First-principles data

| crystal | symmetry | case | theory | cell volume per atom [Å³/atom] | expt. |
|---|---|---|---|---|---|
| B2 ruthenium monoaluminide | Pm$\bar{3}$m, no. 221 | - | r2SCAN+SOC | 13.3 | volume 13.39 Å³/atom (diffraction) |
| YLaTe$_6$ | Amm2, no. 38 | (001) plane strained biaxially by +1% | PBE+D3(BJ) | 30.5 | - |
| β-quartz silicon(IV) oxide | - | (10$\bar{1}$0) plane strained biaxially by -0.75% | non-SCC DFTB (tight binding) | 12.9 | unstrained SiO2 (P6222): volume 13.23 Å³/atom (diffraction) |
| Zn$_3$Au | Pm$\bar{3}$m, no. 221 | - | PBE | 15.5 | Zn3Au (Pm-3n): volume 15.43 Å³/atom (diffraction) |
| GaScO$_3$ | P6$_3$/mmc, no. 194 | - | PBEsol | 11.0 | - |
| cobalt(II) chromite spinel | - | - | MACE-MPA-0 (machine-learned potential) | 10.7 | volume 10.34 Å³/atom (diffraction) |
| Mn3Rh3Sn2 | P4mm | - | PET-OMat-S (machine-learned potential) | 15.5 | - |
| PbSrTi2O6 | P4mm | +3% uniaxial strain along [110] | PBEsol | 12.2 | - |